{"compound": "orthorhombic BeZnSe2", "space_group": "Pmc2_1", "method": "r²SCAN", "direction-averaged lattice contribution to the thermal conductivity at 300 K [W/(m·K)]": 18.26, "average κL at 300 K (isotopically pure) [W/(m·K)]": 19.79}
{"compound": "tetragonal LiMg2NTe", "space_group": "P4/mmm", "method": "revTPSS", "calculated direct gap Eg,dir [eV]": 1.173}
{"compound": "tetragonal BSi2As", "space_group": "I-42d", "system": "biaxially strained by +0.5% in the (100) plane", "method": "MACE-MPA-0 (machine-learned potential)", "cell volume per atom [Å3/atom]": 16.2}
{"compound": "rhombohedral La2Ir3Ga", "space_group": "R-3m", "method": "r²SCAN", "basal-plane resistivity due to electron-phonon scattering at 300 K [μΩ·cm]": 33.04, "phonon contribution to the c-axis resistivity at 300 K [μΩ·cm]": 32.92, "EPC constant λ": 0.379, "conduction-electron mean free path at 300 K [nm]": 6.381}
{"compound": "L12 CrCo3", "method": "SevenNet-l3i5 (machine-learned potential)", "lowest q = 0 optical phonon frequency ν_opt (minus sign if imaginary) [1/cm]": 177.8}
{"compound": "monoclinic Y3ZnCd2In6", "space_group": "C2/m", "method": "PBEsol", "speed of sound (longitudinal, polycrystalline) [km/s]": 4.034, "transverse elastic wave velocity in the polycrystal [km/s]": 2.349, "ΘD (elastic) [K]": 274.2}
{"compound": "In2GaAlN4", "space_group": "P3m1", "method": "HSE06", "cell volume per atom [Å3/atom]": 13.1}
{"compound": "trigonal TaVN2", "space_group": "P321", "method": "WC", "remark": "doubtful: it includes the strain energy of another functional's geometry", "enthalpy of formation [eV/atom]": -1.21}
{"compound": "monoclinic TiPtSSe3", "space_group": "Pm", "system": "biaxially strained by -0.75% in the (100) plane", "method": "r²SCAN+D3(BJ)", "lowest q = 0 optical phonon frequency ν_opt (minus sign if imaginary) [1/cm]": 95.80}
{"compound": "W2MoS5Te", "space_group": "Cm", "method": "GFN1-xTB (tight binding)", "Hill-averaged shear modulus GH [GPa]": 51.52, "Hill-averaged Young's modulus [GPa]": 124.5, "isotropic Poisson ratio (VRH)": 0.208}
{"compound": "half-Heusler ErPdBi", "method": "HSE06", "calculated E_gap [eV]": 0.00}
{"compound": "cubic ReRuRhGe", "space_group": "F-43m", "method": "r²SCAN", "remark": "without LO-TO splitting", "highest optical phonon frequency at Γ [1/cm]": 151}
{"compound": "tetragonal MgAl2S4", "space_group": "P-42m", "method": "r²SCAN", "Γ-point frequency of the computational cell's topmost phonon branch [1/cm]": 491.2}
{"compound": "trigonal silver dicyanamide (AgC2N3)", "method": "HSE06", "calculated direct gap Eg,dir [eV]": 4.697}
{"compound": "orthorhombic BaZnO2", "space_group": "Cmcm", "lab value": "BaZnO2 (P3121): volume = 16.84 Å³/atom (diffraction)", "method": "PET-OMat-S (machine-learned potential)", "cell volume per atom [Å3/atom]": 16.2}
{"compound": "Ti2VAlC2", "space_group": "P3m1", "system": "on the lattice of Ti2NbAlC2", "method": "r²SCAN", "calculated E_gap [eV]": 0.00}
{"compound": "L12 TiZn3", "lab value": "volume = 15.20 Å³/atom (diffraction)", "method": "PET-OMAD-S (machine-learned potential)", "cell volume per atom [Å3/atom]": 14.3}
{"compound": "trigonal HgBeZnTe3", "space_group": "P3m1", "method": "HSE12s", "calculated E_gap [eV]": 1.52}
{"compound": "β-Nb2N", "method": "r²SCAN", "remark": "without LO-TO splitting", "highest optical phonon frequency at Γ [1/cm]": 578}
{"compound": "tetragonal WNi4", "space_group": "I4/m", "system": "under uniaxial strain of -2% in the [100] direction", "method": "optB88-vdW", "DOS near EF (about ±0.2 eV) [states/eV per atom]": 0.924}
{"compound": "orthorhombic Ti3Ir2PdGaAl2", "space_group": "Amm2", "method": "GAM", "remark": "doubtful: it relaxed to a cell whose proportions differ from the given one's by over 8%", "calculated E_gap [eV]": 0.00}
{"compound": "C40 TiSi2", "space_group": "P6_222", "lab value": "TiSi2 (Fddd): volume = 14.14 Å³/atom (diffraction)", "method": "r²SCAN", "cell volume per atom [Å3/atom]": 14.0}
{"compound": "orthorhombic Y2RuNiZn", "space_group": "Imm2", "system": "biaxially strained by +2% in the (001) plane", "method": "r²SCAN", "DOS near EF (about ±0.2 eV) [states/eV per atom]": 0.671, "strain-induced change in total energy [meV per atom]": 6.989, "mean in-plane stress (negative in compression) [GPa]": 2.757}
{"compound": "beta-Sn", "space_group": "I41/amd", "method": "TPSS", "DOS near EF (about ±0.2 eV) [states/eV per atom]": 0.480, "⟨vF⟩ [10⁵ m/s]": 12.69}
{"compound": "tetragonal V3Cr", "space_group": "P4/mmm", "system": "using the Ta3Cr cell parameters", "method": "optPBE-vdW", "remark": "doubtful; without LO-TO splitting", "highest optical phonon frequency at Γ [1/cm]": 160}
{"compound": "tetragonal La2Rh4NiPdB2", "space_group": "I4/mmm", "system": "under uniaxial strain of -3% in the [001] direction", "method": "SCAN+rVV10", "calculated E_gap [eV]": 0.00}
{"compound": "A15 Ta3Au", "system": "biaxially strained by -1% in the (001) plane", "method": "MACE-MPA-0 (machine-learned potential)", "lowest q = 0 optical phonon frequency ν_opt (minus sign if imaginary) [1/cm]": 52.21}
{"compound": "rhombohedral Ba3Bi2", "space_group": "R-3", "method": "mBEEF", "remark": "doubtful: the gap is so narrow that the bands may be inverted", "hole effective mass mh* harmonically averaged over directions [m_e]": 0.130}
{"compound": "BeMgZn2S4", "space_group": "P-42m", "method": "PBEsol+D3", "hole effective mass mh* harmonically averaged over directions [m_e]": 0.499}
{"compound": "hexagonal CaCuGe", "space_group": "P-6m2", "method": "HSE06", "remark": "doubtful", "DOS near EF (about ±0.2 eV) [states/eV per atom]": 0.277, "⟨vF⟩ [10⁵ m/s]": 7.888}
{"compound": "tetragonal TaN", "space_group": "I4_1md", "system": "under biaxial strain of +2.4% in the (001) plane, other dimensions fixed", "method": "GW (G0W0@HSE06)", "calculated direct gap Eg,dir [eV]": 1.182}
{"compound": "TiSn3Se8", "space_group": "P2/m", "system": "+3.6% uniaxial strain along [100], other dimensions held", "method": "rVV10", "remark": "without LO-TO splitting", "highest optical phonon frequency at Γ [1/cm]": 233}